crystal, symmetry, system, observed, functional, remark, result
ordered ZrSe₀.₇₅S₁.₂₅, "Cm, monoclinic", -, -, DFT-LDA, doubtful: the gap is so narrow that the bands may be inverted, reciprocal of the direction-averaged inverse hole effective mass 0.542 m0
ordered Sn₀.₅Si₀.₅O₂, "P2₁, monoclinic", under uniaxial strain of +1.2% in the [100] direction, -, r²SCAN, -, m_e* 0.54 m0
W3TiSi5, Cm, -, -, DFT-LDA, -, formation energy -0.4 eV atom⁻¹
10H-ZnS, "P6₃mc, hexagonal", under uniaxial strain of +3% in the [0001] direction, "unstrained ZnS (10-layer polytype, P63mc): volume = 19.76 Å³/atom (diffraction)", GGA-PBE, -, mean atomic volume 21 Å³ per atom
AgPt₃Au₂, "C2, monoclinic", -0.8% (001) biaxial strain, -, optB88-vdW, -, theoretical bandgap energy 0.0 eV
Tl3Ga3Se4Te2, -, sheet, -, rev-vdW-DF2, doubtful, conduction band minimum below the vacuum level 5.2 eV
Cs₂Se, "P6₃/mmc, hexagonal", at p = 0.5 GPa, -, WC, -, m_e* 0.25 m0
Bi2Sb4Te9, P-3m1, -4.5% biaxial strain in the (0001) plane, -, PBE+D3, doubtful: the gap is so narrow that the bands may be crossed or inverted, theoretical bandgap energy 0.0 eV
ordered Ta₀.₅Nb₀.₅N, "P6̄m2, hexagonal", -, -, DFT-LDA, -, formation energy -1.6 eV atom⁻¹
B8N5P3, P3m1, -, -, PBEsol+D3, -, D(E) averaged from about 0.4 eV below to about 0.4 eV above E_F 0.128 states/eV per atom
YIn3N4, R-3m, -, -, r²SCAN, -, mean atomic volume 13 Å³ per atom
GaAs, -, -1.5% (001) biaxial strain, unstrained GaAs (F-43m): volume = 22.59 Å³/atom (diffraction), GGA-PBE, -, mean atomic volume 23 Å³ per atom